When SiIrGe [P6$_3$/mmc] is calculated with PBEsol, the volumetric mass density is 11.01 g cm⁻³, the average nearest-neighbor distance is 2.575 Å, the a-axis lattice constant is 4.306 Å, the unit-cell parameter c is 5.507 Å and the avg. NN distance at the Si site (3 neighbors) is 2.486 Å. When Ga$_2$InLuO$_6$ [R3] (+0.8% biaxial strain in the (0001) plane) is calculated with PBEsol+D3, the electron effective mass is 0.25 m₀. When Ruddlesden-Popper strontium orthostannate [I4/mmm] (-1.6% biaxial strain in the (110) plane) is calculated with PBEsol, the cell volume per atom is 14.5 A^3/atom. When Nb$_2$Pb$_4$O$_9$ [P$\bar{3}$m1] is calculated with PBE, the calculated minimum direct band gap is 2.615 eV. When zinc silicon nitride [R3m] is calculated with PBEsol, the cell volume per atom is 10.5 A^3/atom. When AgCuHgI4 [P222] is calculated with PBE (remark: doubtful), the Hill-averaged Poisson ratio is 0.301. When periclase (magnesium oxide) is calculated with PBEsol, the cell volume per atom is 9.4 A^3/atom. In the lab, MgO (Fm-3m) shows a volume of 9.34 Å³/atom (diffraction). When tetragonal Zr₄CoAg [I422] is calculated with EAM (force field) (remark: without LO-TO splitting), the highest phonon wavenumber at q = 0 (without LO–TO splitting) is 262 cm⁻¹. When rhombohedral GaInAl₂O₆ [R3] is calculated with PBEsol, the cell volume per atom is 9.7 A^3/atom. We ran PBE+D3(BJ) on 1T-HfSe2 [P-3m1] (-1.5% biaxial strain in the (0001) plane) and found that its cell volume per atom is 23.6 A^3/atom. When Sn$_2$CoAg$_5$ [Pmm2] is calculated with LDA, the formation enthalpy is 0.08 eV per atom. We ran PBE on Al$_2$Cu$_2$Co [R3m] (+2% biaxial strain in the (0001) plane, other dimensions held) and found that its magnetization M is 0.20 μ_B/atom. When anatase-type tin dioxide (+2.4% biaxial strain in the (001) plane, other dimensions held) is calculated with revPBE+D3(BJ), the softest optical mode frequency at q = 0 (negative if unstable) is 133.2 cm⁻¹, the orientationally averaged electronic relative permittivity ε$_r$,∞ is 4.466 and the orientationally averaged refractive index in the long-wavelength limit is 2.113. Experiment gives unstrained SnO2 (P42/mnm) a refractive index of 2 (mean index). Experiment gives unstrained SnO2 (rutile, P42/mnm) an electronic permittivity of 4 (directional average). When AlGa$_4$N$_5$ [I$\bar{4}$m2] (+0.75% biaxial strain in the (100) plane) is calculated with SevenNet-l3i5 (machine-learned potential), the energy relative to the unstrained structure is 1.501 meV per atom and the average in-plane stress (tensile positive) is 2.771 GPa. When In$_2$CuLiTe$_4$ [I$\bar{4}$] (+3% biaxial strain in the (001) plane) is calculated with PBE, the reciprocal of the direction-averaged inverse hole effective mass is 0.204 m₀. When TaSiC2 [P3m1] (-3% uniaxial strain along [11-20]) is calculated with PET-OMat-S (machine-learned potential), the cell volume per atom is 12.2 A^3/atom. When ilmenite-type zinc metasilicate is calculated with PBE (remark: doubtful: it includes the strain energy of another functional's geometry), the ΔE (vs. Cm phase) is -174.2 meV per atom. We ran PBE on Ta$_2$SiGe [Pmm2] (+1% uniaxial strain along [010]) and found that its cell volume per atom is 16.6 A^3/atom. We ran MACE-MPA-0 (machine-learned potential) on a free-standing 2D crystal of lead(II) oxide (-0.5% biaxial strain in its plane) and found that its energy relative to the unstrained structure is 0.354 meV per atom and its average in-plane stress (tensile positive) is -0.284 N/m. We ran PBE on H$_2$InFeO$_4$ [Pm] (remark: not the ground state; doubtful) and found that its reciprocal of the direction-averaged inverse hole effective mass is 1.695 m₀. When aluminium chloride [C2/m] (at 2 GPa) is calculated with PBE+D3(BJ), the reciprocal of the direction-averaged inverse hole effective mass is 1.381 m₀. We ran PBE on PtNi [R$\bar{3}$m] (spins ferromagnetic) and found that its magnetization M is 0.50 μ_B/atom. Measurements on PtNi (disordered, Fm-3m) find a saturation moment per atom of 0.25 μB (disordered, vibrating sample magnetometer). We ran PBEsol on manganese(II) sulfide [Fm$\bar{3}$m] (remark: not the ground state; doubtful) and found that its magnetization M is 2.11 μ_B/atom. We ran PBEsol on Sn$_3$Na [Pm$\bar{3}$m] and found that its cell volume per atom is 25.6 A^3/atom. When Nb$_2$TaP$_3$ [Cm] is calculated with r2SCAN, the cell volume per atom is 15.9 A^3/atom. We ran PBE on GeSi$_2$N$_4$ [Pm] (+2.4% biaxial strain in the (100) plane, other dimensions held) and found that its reciprocal of the direction-averaged inverse hole effective mass is 1.173 m₀ and its average in-plane stress (tensile positive) is 11.19 GPa. When NiRuSi$_2$ [Pmc2$_1$] is calculated with PET-OMat-S (machine-learned potential), the cell volume per atom is 12.9 A^3/atom. When Cu3Au-type Zn$_3$Ti is calculated with PBEsol, the softest optical mode frequency at q = 0 (negative if unstable) is 141.5 cm⁻¹. When Mn$_3$Fe$_2$Ba$_3$O$_{12}$ [P$\bar{6}$2m] is calculated with PBE+U, the a-axis lattice constant is 9.451 Å and the unit-cell parameter c is 3.963 Å. When AlCr$_3$B$_4$ [Pmmm] is calculated with r2SCAN, the formation enthalpy is -0.35 eV per atom. When InSc$_2$YN$_4$ [I$\bar{4}$m2] is calculated with PBE, the a-axis lattice constant is 4.679 Å, the unit-cell parameter c is 9.337 Å, the volumetric mass density is 5.681 g cm⁻³ and the average nearest-neighbor distance is 2.264 Å. When Ga$_4$O [P$\bar{4}$3m] (on the lattice of Ga4N) is calculated with rev-vdW-DF2, the average nearest-neighbor distance is 2.020 Å and the avg. NN distance at the O site (4 neighbors) is 2.020 Å.